DFT results

## trigonal TiCo2Si6 (P-3m1, No. 164), -1% biaxial strain in the (11-20) plane
DFT (PBEsol) results
electronic density of states near the Fermi level (within about 0.2 eV): 0.360 states/eV per atom
ΔE vs. the undeformed cell: 2.596 meV atom⁻¹
half-trace of the in-plane stress tensor (compression negative): -2.772 GPa

## monoclinic TaMo2S3Se3 (Cm, No. 8), +1.5% biaxial strain in the (001) plane
r2SCAN+D3(BJ) results
electronic density of states near the Fermi level (within about 0.2 eV): 0.315 states/eV per atom
ΔE vs. the undeformed cell: 3.051 meV atom⁻¹
half-trace of the in-plane stress tensor (compression negative): 1.765 GPa

## Sc2TiCu (P4/mmm)
vdW-DF3-opt2 results
electronic density of states near the Fermi level (within about 0.2 eV): 1.107 states/eV per atom
average Fermi velocity: 2.516 10⁵ m/s

## trigonal TlGaSTe (P3m1, No. 156)
HSE06+D3(BJ) results
electronic density of states near the Fermi level (within about 0.2 eV): 0.045 states/eV per atom

## trigonal NbV5 (P-3m1, No. 164), +2% uniaxial strain along [0001]
r2SCAN meta-GGA results
electronic density of states near the Fermi level (within about 0.2 eV): 1.623 states/eV per atom
ΔE vs. the undeformed cell: 2.002 meV atom⁻¹
σ_uniaxial (tensile > 0): 1.654 GPa

## tetragonal CuSnSb2 (I-42d, No. 122), +1.5% biaxial strain in the (001) plane
DFT (PBEsol) results
electronic density of states near the Fermi level (within about 0.2 eV): 0.498 states/eV per atom
ΔE vs. the undeformed cell: 1.340 meV atom⁻¹
half-trace of the in-plane stress tensor (compression negative): 0.589 GPa

## cubic Ca8Co (Fm-3m, No. 225), +1.5% uniaxial strain along [110], other dimensions held
DFT-LDA results
remark: doubtful
electronic density of states near the Fermi level (within about 0.2 eV): 0.816 states/eV per atom

## CuPt-ordered In2AsSb (R3m, No. 160), at 2 GPa
HSE06 hybrid DFT results
electronic density of states near the Fermi level (within about 0.2 eV): 0.012 states/eV per atom

## hexagonal TaC2 (P6/mmm, No. 191)
vdW-DF-C09 results
electronic density of states near the Fermi level (within about 0.2 eV): 0.448 states/eV per atom
average Fermi velocity: 7.827 10⁵ m/s

## hexagonal Hf3Zr3FeSb2 (P-62m, No. 189)
DFT (PBEsol) results
electronic density of states near the Fermi level (within about 0.2 eV): 0.997 states/eV per atom

## Pb5Bi2OSe (P4/mmm)
DFT-LDA results
electronic density of states near the Fermi level (within about 0.2 eV): 0.238 states/eV per atom

## trigonal PdCo2PtSn2 (P3m1, No. 156)
r2SCAN meta-GGA results
electronic density of states near the Fermi level (within about 0.2 eV): 0.405 states/eV per atom
spin polarization around the Fermi energy: -30.66 %
Hill-averaged shear modulus G_H: 24.05 GPa
isotropic Young's modulus in the Voigt–Reuss–Hill (VRH) scheme: 67.71 GPa
single-crystal elastic constant C11: 181.1 GPa
single-crystal elastic constant C12: 111.8 GPa

## tetragonal TaNi6Cd (P4/mmm, No. 123), -3% biaxial strain in the (001) plane, other dimensions held
BEEF-vdW results
electronic density of states near the Fermi level (within about 0.2 eV): 0.786 states/eV per atom
ΔE vs. the undeformed cell: 30.32 meV atom⁻¹
half-trace of the in-plane stress tensor (compression negative): -13.27 GPa

## Hf3C2 (P4/mbm), on the lattice of Hf3B2
r2SCAN meta-GGA results
electronic density of states near the Fermi level (within about 0.2 eV): 0.684 states/eV per atom

## orthorhombic CoPdPt (Imm2, No. 44)
MS0 results
electronic density of states near the Fermi level (within about 0.2 eV): 0.767 states/eV per atom
average Fermi velocity: 4.069 10⁵ m/s
spin polarization around the Fermi energy: -40.06 %
maximum local spin moment: 2.181 Bohr magnetons

## Hf2Pt2Co2ZnGa (P-4m2)
DFT (PBEsol) results
electronic density of states near the Fermi level (within about 0.2 eV): 0.654 states/eV per atom
spin polarization around the Fermi energy: -21.25 %
maximum local spin moment: 0.988 Bohr magnetons

## orthorhombic ScNi2Ga (Cmcm, No. 63)
HSE12s results
electronic density of states near the Fermi level (within about 0.2 eV): 0.466 states/eV per atom

## tetragonal LaZn3Al (I4mm, No. 107)
r2SCAN meta-GGA results
electronic density of states near the Fermi level (within about 0.2 eV): 0.397 states/eV per atom

## cubic Ta3Sn (Pm-3n, No. 223), +3% uniaxial strain along [111]
r2SCAN meta-GGA results
electronic density of states near the Fermi level (within about 0.2 eV): 0.988 states/eV per atom
ΔE vs. the undeformed cell: 3.821 meV atom⁻¹
σ_uniaxial (tensile > 0): 2.362 GPa

## IrAgCu2Al4 (P3m1), +1.6% uniaxial strain along [0001], other dimensions held
MN12-L results
electronic density of states near the Fermi level (within about 0.2 eV): 0.223 states/eV per atom

## B20-type manganese monogermanide, +3% uniaxial strain along [001]
DFT (PBEsol) results
electronic density of states near the Fermi level (within about 0.2 eV): 0.628 states/eV per atom
spin polarization around the Fermi energy: 7.51 %
maximum local spin moment: 2.036 Bohr magnetons
ΔE vs. the undeformed cell: 7.778 meV atom⁻¹
σ_uniaxial (tensile > 0): 6.534 GPa
experiment: MnGe (P213): ordered moment = 1.81 μB (for Mn, in a model of a helix of constant moment, at 1.8 K, by neutron diffraction, on a powder)

## rhombohedral SbGaN2 (R-3m, No. 166)
WC results
electronic density of states near the Fermi level (within about 0.2 eV): 0.166 states/eV per atom
average Fermi velocity: 4.838 10⁵ m/s

## orthorhombic MgZr4N5 (Immm, No. 71), +3% biaxial strain in the (001) plane
r2SCAN meta-GGA results
electronic density of states near the Fermi level (within about 0.2 eV): 0.254 states/eV per atom
ΔE vs. the undeformed cell: 32.65 meV atom⁻¹
half-trace of the in-plane stress tensor (compression negative): 14.18 GPa

## Rb2NbBr2I4 (C2/m), +1.5% uniaxial strain along [100]
vdW-DF3-opt1 results
electronic density of states near the Fermi level (within about 0.2 eV): 1.107 states/eV per atom

## tetragonal MnFe4Al3 (P4/mmm, No. 123)
DFT (PBEsol) results
remark: doubtful: the run may have ended in a false, metastable or unconverged electronic or spin state
electronic density of states near the Fermi level (within about 0.2 eV): 1.125 states/eV per atom
spin polarization around the Fermi energy: 18.04 %
MAE per atom (> 0 for easy axis): 0.006 meV atom⁻¹
magnetocrystalline anisotropy energy per unit volume (positive values favor an easy axis): 0.085 MJ/m³
μ_orb of the most magnetic element: 0.015 Bohr magnetons

## tetragonal La2Ir3RhGe4 (P-4m2, No. 115), at 20 GPa
MGGAC results
remark: doubtful: the k-mesh, or the interpolation on it, may be too coarse
electronic density of states near the Fermi level (within about 0.2 eV): 0.520 states/eV per atom

## trigonal Co2AgCuAl6 (P3m1, No. 156), at 3 GPa
DFT-LDA results
electronic density of states near the Fermi level (within about 0.2 eV): 0.352 states/eV per atom

## tetragonal Fe7Ge (I4/mmm, No. 139)
TASK results
electronic density of states near the Fermi level (within about 0.2 eV): 0.499 states/eV per atom
spin polarization around the Fermi energy: -42.65 %
maximum local spin moment: 2.814 Bohr magnetons

## NbRh5 (Cmmm), -2.4% biaxial strain in the (010) plane
r2SCAN-L results
electronic density of states near the Fermi level (within about 0.2 eV): 0.843 states/eV per atom

## HfZrNi2Si4 (P4mm), at 6 GPa
r2SCAN meta-GGA results
electronic density of states near the Fermi level (within about 0.2 eV): 0.564 states/eV per atom

## Ti3SiB (Cmcm), at 2 GPa
DFT-LDA results
electronic density of states near the Fermi level (within about 0.2 eV): 0.735 states/eV per atom

## trigonal RhAgNiAl5 (P3m1, No. 156)
optB88-vdW results
electronic density of states near the Fermi level (within about 0.2 eV): 0.238 states/eV per atom